Computed values

| Compound | System | lab value | Functional | Remark | Result |
|---|---|---|---|---|---|
| gaseous Co(C2H4)2 | name: bis(ethylene)cobalt | - | PBE0-D3(BJ)//ωB97X-D3(BJ) | not checked against measurements; the double hybrid and the other functionals disagree | vertical ionization potential 6.10 eV; adiabatic ionization energy 5.93 eV |
| reaction Ta(cyclo[CCHCHCHCH])(Cp)* → Ta(Cp)* + cyclo[CCHCHCHCH]* on Si-terminated TaSi2(10-12) | - | - | harmonic transition-state theory on RPBE//rev-vdW-DF2 | - | log10 k_fwd (s⁻¹) at 200 °C 5.5; log10 k_fwd (s⁻¹) at 300 °C 6.9; log10 k_fwd (s⁻¹) at 400 °C 7.9; log10 of the reverse rate constant in s⁻¹ at 300 °C, per site at unit coverages 0.8 |
| rearrangement of Ti(NH)F2* into Ti(HF)NF* on the N/Ti termination of TiN(100) | - | - | rev-vdW-DF2 | this method puts whole depositions too far uphill | reaction energy with each species adsorbed separately 2.66 eV |
| Ta cluster with 5 atoms on W(110) | no reaction with the surface | - | PBEsol | the same calculation in r2SCAN+rVV10 missed its lab check | energy of the heaped or upright form less the flat-lying form 1.65 eV |
| non-crystalline Si3N4 with 4.3 surface NH2 and 4.3 surface NH per square nanometer | reaction N-H* + RuCpEt(CO)2 → N-RuEt(CO)2* + CpH (RuCpEt(CO)2 = dicarbonyl(cyclopentadienyl)(ethyl)ruthenium) at a full inhibitor layer of acetic acid (bound by AcOH + NH2* → C2H3O2* + NH3; 4.3 per nm²), less one molecule per cell,, at a gas pressure of 10 Pa, in a 1.16 nm² simulation cell | - | transition-state theory on r²SCAN+rVV10 | not checked against measurements; its edge-sharing tetrahedra may be unusually reactive; one patch of a glass that a learned potential made; the slab has a lower form; with estimated vibrations | base-10 logarithm of the per-site net rate in s⁻¹ at 150 °C, assuming no competing reactions -19.9; base-10 logarithm of the per-site net rate in s⁻¹ at 250 °C, assuming no competing reactions -16.4; base-10 logarithm of the per-site net rate in s⁻¹ at 350 °C, assuming no competing reactions -14.1 |
| amorphous InGaZnO4 | O atom (bonded to 1 In and 2 Zn at 1.92 to 2.04 Å), defect-free, quenched sample 7 | - | r²SCAN with semicore states | such values missed their lab check; a learned potential made the glass | C_Q(¹⁷O) 5.77 MHz |
| a-In–Ga–Zn–O with cation ratio In:Ga:Zn = 2:1:2 | O atom (bonded to 1 In and 3 Zn at 1.99 to 2.24 Å), quenched, defect-free, sample ID 3 | - | r²SCAN with semicore states | such values missed their lab check; a learned potential made the glass | C_Q(¹⁷O) -3.55 MHz |
| layered hexagonal (held flat) Al0.67Sc0.33N with Ti on 2.08% of the cation sites and C on 2.08% of the anion sites | stress-free, one quasi-random Al31Sc16TiCN47 cell | - | PBEsol | the same calculation in HSE06 missed its lab check | computed bandgap (counting any defect levels) 1.18 eV |
| AlTa3C2 MAX phase | - | a = 3.1, c = 19.2 Å (293 K, diffraction) | RPBE | - | cell length a 3.1156 Å; c-axis lattice parameter 19.3499 Å |
| reaction C2H5* → C2H4* + H* on Al-terminated θ-CuAl2(001) precovered with 4.1 C2H5 per nm² | 1.46 nm² of surface per periodic cell | - | RPBE//rev-vdW-DF2 | not checked against measurements; the surface itself rearranges | reaction energy with each species adsorbed separately 0.39 eV |
| the gas-phase dissociation LaH(NHMe)2 → LaH(NHMe) + NHMe | - | - | PBE0-D3(BJ)//ωB97X-D3(BJ) | not checked against measurements | bond dissociation energy D_0 3.63 eV |
| gas-phase ion-pair formation e⁻ + BMe2(PH3) → BMe2⁻ + PH3⁺ + e⁻ | - | - | ωB97M-V//ωB97X-D3(BJ) | not checked against measurements | E_th (thermochemical, 0 K) 10.65 eV |